Calculated properties

compound, symmetry, case, method, remark, result, experimental value
orthorhombic Co2AgRu4, "Imm2, no. 44", -, DFT (PBEsol), -, volume per atom 13 Å3/atom, -
hexagonal manganese ditelluride (MnTe2), "P6_3mc, no. 186", -, MS-B86bl, -, magnetic moment 1.0 μB per atom, -
cubic Hf4BC3, "Pm-3m, no. 221", -, RPA@r²SCAN, -, E_form -0.9 eV per atom, -
hexagonal nitrogen (N), "P6_3/mmc, no. 194", -, HSE06+D3, -, computed min. direct gap 9.332 eV, "N2 (Pa-3): optical gap 8.5 eV (film, 6 K, VUV absorption)"
TiMo3, R-3m, -3% biaxial strain in the (11-20) plane, SevenNet-0 (machine-learned potential), -, volume per atom 16 Å3/atom, -
tetragonal ordered LuW0.5Mo0.5, "P4mm, no. 99", -, PBEsol+DMFT, -, largest lasting magnetic moment of any d shell in the paramagnetic regime 0.094 μ_B; largest instantaneous d-shell moment m_inst 1.735 μ_B; mass enhancement factor 1.027, -
monoclinic Li4Sn2S5O, "Cm, no. 8", -, mBJ, -, electron effective mass 0.50 m_0, -
cubic MnHg3Se4, "P-43m, no. 215", -, DFT (PBEsol), doubtful: the differences between the cells may be largely numerical noise or rounding, orbital contribution to the magnetic moment of the most magnetic element 0.012 μ_B, -
L12 VCo3, -, -, PET-OMat-S (machine-learned potential), -, volume per atom 11 Å3/atom, VCo3 (P6/mmm): volume 11.21 Å³/atom (diffraction)
hexagonal LuIrAl, "P-62m, no. 189", -, DFT (PBEsol), -, volume per atom 18 Å3/atom, -
Pb2CoNbO6, Fm-3m, -, MGGAC, -, computed energy band gap 1.7 eV, -
Zr6CuP2, P-62m, -, DFT (r2SCAN), -, volume per atom 19 Å3/atom, -
Mg6S5Se, C222, -, PET-OMat-S (machine-learned potential), without LO-TO splitting, highest optical phonon frequency at Γ 367 cm^-1, -
orthorhombic Hf2TiNi4Ge4, "Immm, no. 71", -, DFT (r2SCAN), -, a-axis lattice constant 3.879 Å; b-axis lattice constant 6.413 Å; lattice parameter c 12.73 Å; ρ 9.753 g/cm^3; average nearest-neighbor distance 2.458 Å, -
tetragonal Mg4GaSn5, "P4/mmm, no. 123", -, PET-OMAD-S (machine-learned potential), -, E_form -0.1 eV per atom, -
MgCd5S5Se, P3m1, -, mTASK, -, direction-averaged hole mass m_h (harmonic mean) 0.557 m_0, -